Simulation summary

Formula  Space group  Method  Remark  E_f [eV per atom]  experiment
WV3Si8  Immm  DFT-LDA  doubtful: it includes the strain energy of another functional's geometry  -0.5  -
NiCu  Pm-3m  GGA-PBEsol  -  0.1  -
AlB2-type VB2  P6/mmm  GGA-PBEsol  -  -0.8  formation enthalpy = -212 kJ/mol, or -0.733 eV per atom (at 298 K, by solute-solvent drop calorimetry)
Ga2In3Sb3As2  Imm2  GGA-PBE  -  -0.2  -
Ru2CoRh  Pmm2  PET-OMat-S (machine-learned potential)  not the ground state  0.1  -
AlCuCo2  P-6m2  GGA-PBE  -  0.0  -
HfSiC2  R3m  optB88-vdW  doubtful: it includes the strain energy of another functional's geometry  -0.2  -
Bi5SbSe6  P3m1  optB86b-vdW  doubtful: it includes the strain energy of another functional's geometry  -0.3  -
FeNiF4  Cmmm  revPBE  -  -1.9  -
ScCsRb2F6  I4/m  optB86b-vdW  doubtful: it includes the strain energy of another functional's geometry  -3.4  -
SnSi5C6  P3m1  GGA-PBEsol  -  0.0  -
Al5InN6  P3m1  DFT-LDA  doubtful: it includes the strain energy of another functional's geometry  -1.4  -
WSbS3  P3m1  GGA-PBE  doubtful: it includes the strain energy of another functional's geometry  0.0  -
V4YLi3O12  P1  PBE+U  -  -2.6  -
V2Ti3CN4  R-3m  GGA-PBE  doubtful: it includes the strain energy of another functional's geometry  -1.3  -
HfN  P6_3/mmc  PET-MAD-S 1.6 (machine-learned potential)  -  -1.9  HfN (Fm-3m): formation enthalpy = -373.6 kJ/mol (298 K, Kubaschewski thermochemical tables)
NbTaO5  Cmcm  GGA-PBEsol  doubtful: it includes the strain energy of another functional's geometry  -2.7  -
MoAsBr  P-6m2  LAK  doubtful: it includes the strain energy of another functional's geometry  0.0  -
NbMoN2Cl2  P-6m2  PBE+D3(BJ)  -  -0.2  -
ordered Ga0.5In0.5Sb  F-43m  PET-OMAD-S (machine-learned potential)  -  -0.1  -
Sb2FeGaO6  R3  GGA-PBE  doubtful: it includes the strain energy of another functional's geometry  -1.2  -
alpha-CoNaO2  -  DFT-LDA  -  -1.6  -
MgSiN2  P-6m2  MACE-MPA-0 (machine-learned potential)  -  -0.5  -
GeBi2Sb2Te7  P-3m1  DFT-LDA  doubtful: it includes the strain energy of another functional's geometry  -0.1  -